[r2SCAN+U] F6IrMn in P-1, no. 2: volume = 13.2 Å³/atom
[r2SCAN+D4] C3H2N2Cl4 in Cm: volume = 17.7 Å³/atom
[r2SCAN+U] FeO6SbSr2 in C2/m, no. 12: volume = 12.5 Å³/atom
[r2SCAN+rVV10] AlCl6Cs2Li in Fm-3m, no. 225: volume = 24.9 Å³/atom
[DFT (r2SCAN)] GeTiYb in P4/nmm, no. 129: volume = 21.1 Å³/atom
[r2SCAN+U] FeMoO4 in I4/mmm, no. 139: volume = 12.1 Å³/atom
[hybrid DFT (HSE06)] La2O6TiV in R-3, no. 148: volume = 12.2 Å³/atom
[DFT (PBE)] CdHo5IO12 in P1, no. 1: volume = 13.8 Å³/atom
[DFT (r2SCAN)] Ba5O(O2)3(OH)2 in P1: volume = 16.0 Å³/atom
[DFT (r2SCAN)] GaLiSn in P6_3mc, no. 186: volume = 20.9 Å³/atom
[DFT (r2SCAN)] HgIn2Se4 in I-4, no. 82: volume = 29.4 Å³/atom; vs expt.: volume 28.00 Å³/atom (diffraction)
[DFT (r2SCAN)] Ca2GaSi2Tb3 in Cmcm, no. 63: volume = 26.1 Å³/atom